Calculations on the neutral silicon self-interstitial (Siᵢ) in ordered Ge₃.₅Si₃.₅C (#8) (32 atoms per supercell) with SCAN+rVV10 yield a calculated HOMO-LUMO gap of 0.000 eV. Calculations on TaNbW2Co12 (P3m1) with r2SCAN+rVV10 yield a DOS near E_F (about ±0.4 eV) of 0.813 states/eV per atom. Calculations on the (10-10) surface of MgFe2 (P63/mmc) (8.3 Å film) with HSE yield a calculated bandgap of 0.00 eV. Calculations on a (100)-oriented slab of In3 Zn2 (thickness: approx. 11 Å) with r²SCAN yield a calculated bandgap of 0.00 eV. Calculations on a (001)-oriented slab of Ba2 Ga2 Pd1 (thickness t ≈ 11 Å (ordered-cell indices)) with HSE yield a calculated bandgap of 0.00 eV. With r²SCAN, we obtain for strontium at the lanthanum position (SrLa) in Ge1 La1 Ru1 Si2 (#107) (substitution level 1/9) a lattice constant a of 4.293 Å, a c-axis length of 10.16 Å, an average distance from the dopant site to its 17 nearest neighbors of 3.325 Å and a relative variation of the volume per atom of 0.066 %. With MS1, we obtain for an isolated sheet of ordered Zr₀.₆Ti₀.₄S₂ (#12) (1 layer thick) a valence band maximum below the vacuum level of 6.52 eV. Calculations on sodium at the gold position (Na_Au) in A15 V₃Au (#223) (substitution level 1/8) with GGA-PBEsol yield an energy of substitution of 4.49 eV. Calculations on Ni4 Pd1 S8 (#216) with GGA-PBEsol yield a DOS near E_F (about ±0.4 eV) of 0.488 states/eV per atom, a G_H of 24.69 GPa, a modulus of elasticity (Hill average) of 67.60 GPa, an elastic stiffness c11 of 112.8 GPa, an elastic stiffness c12 of 72.64 GPa and an elastic stiffness c44 of 28.37 GPa. With HISS, we obtain for a neutral selenium-on-tellurium antisite (SeTe) in S1 Se4 Te1 Zr3 (#156) (36 atoms per supercell) (remark: doubtful: the average over energy may be far from the value at the Fermi level itself, and can even change the other way) a DOS near E_F (about ±0.4 eV) of 0.037 states/eV per atom. With HSE, we obtain for Be1 Cd3 S2 Te2(11-20) (#160) (thickness t = 6.3 Å) a valence band maximum below the vacuum level of 6.09 eV. Calculations on Bi4P4Te3S (Pm) with r²SCAN (remark: doubtful: it includes the strain energy of another functional's geometry) yield a formation enthalpy of 0.05 eV per atom. Calculations on Si substituting for C in Sc2C (P-3m1) (1 in 9) with HSE yield a DOS near E_F (about ±0.4 eV) of 0.585 states/eV per atom. Calculations on rhodium at the tantalum position (RhTa) in M'-yttrium tantalate (substitution level 1/4) with HSE yield a calculated HOMO-LUMO gap of 1.719 eV, a net magnetic moment of the simulation cell (spin only) of 2 μ_B and a largest on-site spin moment of 0.982 μ_B. With HSE, we obtain for Au1 K1 Se1 (#63) an atomic volume of 31.6 Å³ per atom. When Au1 K1 Se1 (Cmcm) is measured, the volume is 29.27 Å³/atom (diffraction). With DFT-LDA, we obtain for cobalt at the germanium position (CoGe) in orthorhombic magnesium germanium nitride (substitution level 1/8) a calculated HOMO-LUMO gap of 0.078 eV. With GGA-PBEsol, we obtain for Au1 Se4 Y5(100) (#87) (thickness t = 9.0 Å) a specific surface energy of 1.02 J m⁻². Calculations on In2 Nb1 Rh4 V3 (#38) with HISS (remark: doubtful: the average over energy may be far from the value at the Fermi level itself, and can even change the other way) yield a DOS near E_F (about ±0.4 eV) of 0.414 states/eV per atom. With PET-OMAD-S (machine-learned potential), we obtain for C1 Mg6 Si1 Te2 (#225) an elastic-constant Debye temperature T_D of 337.8 K. With GGA-PBEsol, we obtain for Ag1 Al8 Co6 Ir1 (#221) (remark: doubtful) a total magnetic moment per atom of 0.09 μB/atom. With optB86b-vdW, we obtain for a neutral hafnium-on-titanium antisite (HfTi) in a sheet of Hf2 Se6 Ti1 (36 atoms per supercell) an electron affinity of 5.32 eV. With r²SCAN, we obtain for strontium at the potassium position (SrK) in Ag1 Cl3 K1 (#15) (substitution level 1/6) (remark: doubtful) a net magnetic moment of the simulation cell (spin only) of 0.100 μ_B and a largest on-site spin moment of 0.134 μ_B. With GGA-PBEsol, we obtain for neutral boron in an interstitial position (Bᵢ) in Co3 Cu1 Ge4 Y2 (#115) (30 atoms per supercell) a DOS near E_F (about ±0.4 eV) of 0.675 states/eV per atom, a spin polarization near the Fermi level of -4.69 % and a largest on-site spin moment of 0.469 μ_B. With GGA-PBEsol, we obtain for F6 Li2 Nb1 (#12) an atomic volume of 10.7 Å³ per atom. In experiments on F6 Li2 Nb1 (P-31m), the volume is 10.95 Å³/atom (diffraction). With r²SCAN, we obtain for Cr1 Pt5(010) (#65) (thickness t = 5.8 Å) an E_vac − E_F of 5.41 eV. Calculations on Co1 Fe1 Mn1 Ni1 (#119) with HSE yield a calculated bandgap of 0.00 eV. With GAM, we obtain for an isolated sheet of H1 I1 Te1 Zr1 (remark: doubtful) an electron affinity of 2.84 eV. Calculations on Cu5 Mg1 Sc6(010) (#65) (thickness t = 13.8 Å) with r²SCAN yield a specific surface energy of 1.33 J m⁻². Calculations on the (100) surface of Cs3H2F (I4/mmm) (6.5 Å film) with HLE17 yield a valence band maximum below the vacuum level of 3.80 eV. Calculations on silver at the iridium position (AgIr) (site 1 of 3) in Ir4 La2 Sb3 Sc1 (#21) (substitution level 1/12) with GGA-PBEsol yield an energy of substitution of 0.60 eV. With optB88-vdW, we obtain for Ag1 Sr8(100) (#139) (thickness t = 13.7 Å) (remark: doubtful: it includes the strain energy of another functional's geometry) a specific surface energy of 0.40 J m⁻². With optPBE-vdW, we obtain for Pb2Ti3O8 (C2/m) an electron band mass of 1.37 m0.